Calculated properties

According to HISS, rhombohedral cadmium metastannate has a computed widest DOS gap near the Fermi level E_F of 3.807 eV and a computed energy gap between occupied and unoccupied states of 3.807 eV. In the lab, it shows a band gap of 3.07 eV (ilmenite).

According to PBE0, Al2 As6 Ga5 P1 (space group I-4m2, no. 119) has a computed widest DOS gap near the Fermi level E_F of 2.350 eV and a computed energy gap between occupied and unoccupied states of 2.350 eV.

At the GW (G0W0@PBEsol) level, a neutral Te vacancy (site 2 of 5) in CdZn4Te5 (space group Cm) (30-atom cell) shows a computed widest DOS gap near the Fermi level E_F of 2.223 eV and a computed energy gap between occupied and unoccupied states of 2.223 eV.

According to HSE, a neutral O interstitial in Ga1 O3 Sc1 (space group P63/mmc, no. 194) (cell size N_atoms = 30) has a computed widest DOS gap near the Fermi level E_F of 4.089 eV and a computed energy gap between occupied and unoccupied states of 4.089 eV.

At the LDA level, Sb on the As site (site 3 of 3) in As5 Ga7 P2 (space group I-4m2, no. 119) (substituted fraction x = 1/10) shows a computed widest DOS gap near the Fermi level E_F of 0.478 eV and a computed energy gap between occupied and unoccupied states of 0.478 eV.

According to CAM-B3LYP, Cu substituting for Mg (site 2 of 3) in Mg5Zn3O8 (space group R-3m) (20% Cu) has a computed widest DOS gap near the Fermi level E_F of 6.670 eV, a computed energy gap between occupied and unoccupied states of 6.670 eV, a cell spin magnetic moment of 1 μ_B and a maximum site-projected spin moment of 0.742 μ_B.

At the HSE level, a neutral N vacancy (site 3 of 3) in B3N2P (space group C222) (24-atom cell) (remark: doubtful) shows a computed widest DOS gap near the Fermi level E_F of 0.681 eV.

According to HSE06+D3(BJ), As1 I1 Te1 (space group P21/m, no. 11) has a computed widest DOS gap near the Fermi level E_F of 1.314 eV and a computed energy gap between occupied and unoccupied states of 1.314 eV.

At the HSE level, a neutral Na interstitial in Na2 O10 Te2 U1 (space group C2/m, no. 12) (cell size N_atoms = 30) (remark: doubtful: the run may have ended in a false, metastable or unconverged electronic or spin state) shows a computed widest DOS gap near the Fermi level E_F of 3.276 eV, a computed energy gap between occupied and unoccupied states of 0.000 eV, a cell spin magnetic moment of 0.000 μ_B and a maximum site-projected spin moment of 0.002 μ_B.

At the HSE level, α-AgGaO2 (space group R-3m) shows a computed widest DOS gap near the Fermi level E_F of 2.029 eV and a computed energy gap between occupied and unoccupied states of 2.029 eV. As measured, AgGaO2 (R-3m) has a band gap of 2.38 eV (α, delafossite).

At the HSE level, scheelite-type calcium molybdenum oxide shows a computed widest DOS gap near the Fermi level E_F of 4.860 eV and a computed energy gap between occupied and unoccupied states of 4.860 eV. In the lab, it shows a band gap of 4.5 eV (tetragonal scheelite, single crystal, optical absorption).

At the HSE level, S on the O site (site 2 of 2) in Hg1 Na1 O4 P1 (space group Cmcm, no. 63) (substituted fraction x = 1/16) shows a computed widest DOS gap near the Fermi level E_F of 2.229 eV and a computed energy gap between occupied and unoccupied states of 2.229 eV.

According to GGA-PBEsol, As1 Ba1 Cu1 S4 (space group I-4, no. 82) has a computed widest DOS gap near the Fermi level E_F of 0.974 eV and a computed energy gap between occupied and unoccupied states of 0.974 eV.

According to HSE, a neutral vacancy on the Cu sublattice in Cu1 S3 Sr1 Y1 (space group Cmcm, no. 63) (cell size N_atoms = 36) has a computed widest DOS gap near the Fermi level E_F of 2.285 eV and a computed energy gap between occupied and unoccupied states of 0.000 eV.

According to LAK, Ag3 K1 Rb2 Sb2 (space group R-3m, no. 166) has a computed widest DOS gap near the Fermi level E_F of 1.642 eV and a computed energy gap between occupied and unoccupied states of 1.642 eV.

At the GGA-PBEsol level, W on the Ti site in tetragonal strontium titanium trioxide (substituted fraction x = 1/8) (remark: doubtful) shows a computed widest DOS gap near the Fermi level E_F of 1.905 eV. Experiment gives undoped SrTiO3 (perovskite, I4/mcm) a band gap of 3.22 eV (single crystal, 8 K, photoluminescence).

At the rev-vdW-DF2 level, a neutral H interstitial in barium aluminum niobate (space group P4/mmm, no. 123) (cell size N_atoms = 30) shows a computed widest DOS gap near the Fermi level E_F of 1.355 eV and a computed energy gap between occupied and unoccupied states of 0.000 eV.

According to GGA-PBEsol, juangodoyite Na2CuC2O6 has a computed widest DOS gap near the Fermi level E_F of 2.744 eV and a computed energy gap between occupied and unoccupied states of 0.673 eV.

At the GW (G0W0@HSE06) level, a neutral vacancy on the Si sublattice (3-fold site) in C5 Ge1 Si6 (space group C222, no. 21) (cell size N_atoms = 48) shows a computed widest DOS gap near the Fermi level E_F of 1.310 eV and a computed energy gap between occupied and unoccupied states of 1.310 eV.

According to sX-LDA, Sb on the O site in sinoite (disilicon dinitride oxide) (8.33% Sb substitution) has a computed widest DOS gap near the Fermi level E_F of 2.678 eV, a computed energy gap between occupied and unoccupied states of 1.637 eV, a cell spin magnetic moment of 1 μ_B and a maximum site-projected spin moment of 0.619 μ_B.

At the GW (G0W0@r2SCAN) level, Bi substituting for As in Be2SnSiAs4 (space group I-4) (5% Bi) shows a computed widest DOS gap near the Fermi level E_F of 1.231 eV and a computed energy gap between occupied and unoccupied states of 1.231 eV.

At the HISS level, S on the Se site (3-fold site) in γ-Sr2GeSe4 (substituted fraction x = 1/16) shows a computed widest DOS gap near the Fermi level E_F of 3.159 eV and a computed energy gap between occupied and unoccupied states of 3.159 eV. Measurements on undoped Sr2GeSe4 (Ama2) find a band gap of 2.0 eV (optical).

According to SCAN+rVV10, Ag2 Cr1 F8 Ga1 (space group Cmmm, no. 65) has a computed widest DOS gap near the Fermi level E_F of 2.273 eV and a computed energy gap between occupied and unoccupied states of 2.273 eV.

According to r²SCAN, I on the Se site in ordered Cd0.2Zn0.8S0.8Se0.2 (space group I-4m2, no. 119) (substituted fraction x = 1/5) has a computed widest DOS gap near the Fermi level E_F of 2.080 eV and a computed energy gap between occupied and unoccupied states of 0.000 eV.